Computed values

Within HSEsol, PbMnI4 in R-3m is found to have a computed largest energy gap near the Fermi level of 2.896 eV, a computed HOMO-LUMO energy gap ΔEHL of 2.896 eV and a maximum atom-resolved spin moment of 4.637 μB.
Within DFT-r2SCAN, a neutral boron-site vacancy in MnB2 (manganese diboride) in P6/mmm, no. 191 (24-atom supercell, B-rich conditions) (remark: not the ground state; doubtful: it includes the strain energy of another functional's geometry) is found to have a ΔEf of 0.24 eV.
The (11-20) surface plane of indium gallium aluminum arsenide (InGaAlAs3) in P3m1, no. 156 (10.3 Å slab) was studied in r2SCAN+rVV10 (remark: doubtful: it includes the strain energy of another functional's geometry), where its surface energy γ equals 0.78 J m⁻².
Within GW (G0W0 from PBE), rock-salt lithium chloride in Fm-3m, no. 225 is found to have a computed Eg of 8.74 eV. Experiment gives it an optical gap of 8.6 eV (lowest absorption peak).
Within DFT-PBE, a neutral phosphorus-site vacancy (next to 3 Ga and 1 P) in gallium aluminum phosphide (GaAlP2) in R3m, no. 160 (vs. pure elements, 28 atoms/cell) is found to have a ΔEf of 2.31 eV.
A neutral arsenic-site vacancy in LuAsO4 (lutetium arsenate) in I41/amd, no. 141 (vs. pure elements, 48 atoms/cell) was studied in DFT-r2SCAN, where its ΔEf equals 9.65 eV.
Within PET-OMAD-S (machine-learned potential), Zn3SeTe2 in P3m1 is found to have a K0 of 53 GPa.
Within r2SCAN+rVV10+SOC, a 2D sheet of PbSnSe2Te in R3m, no. 160 (2L) (remark: doubtful) is found to have an E_vac − EF of 6.02 eV.
Within SCAN, the (010) surface plane of Al6P2As3Sb in Cm, no. 8 (18.2 Å slab) is found to have a conduction band minimum below the vacuum level of 3.72 eV.
strontium titanium tin oxide (Sr2TiSnO6) in P4/mmm, no. 123 was studied in DFT-PBEsol, where its computed Eg equals 2.90 eV.
The (100) surface plane of indium aluminum antimonide (InAl2Sb3) in Imm2, no. 44 (8.9 Å slab) was studied in DFT-PBEsol, where its conduction band minimum below the vacuum level equals 4.09 eV.
Bi substituting for Ga in Ni3Ga in Pm-3m (1 in 8) was studied in DFT-PBE, where its mean density of states in a window of roughly ±0.4 eV centred on EF equals 0.873 states/eV per atom, its near-EF spin polarization equals -29.50 %, its net spin magnetic moment per cell equals 5.08 μB and its maximum atom-resolved spin moment equals 0.268 μB.